First-principles data

We ran r2SCAN with independent particles and HSE06's gap on rhombohedral LaGaO3 (R-3c) (gap: HSE06, wavelength: 589, thickness: 500) and found that its spread in the absorption edge across light polarizations is 0.18 eV, its absorption coefficient at 589 nm is 0.00 per μm, its ion-clamped dielectric constant within the independent-particle approximation (IPA) is 4.27 and its V_d is 42.6.
When tetragonal ZnP2 (P4_12_12, no. 92) is calculated with DFT-HSE06, the atomic volume is 20.0 Å^3/atom. Measurements on it find a volume of 19.82 Å³/atom (diffraction).